LiMnPO4 [Pna21] by r²SCAN => atomic volume 12.6 Å³ per atom; vs observed: LiMnPO4 (Pnma): volume = 10.81 Å³/atom (diffraction)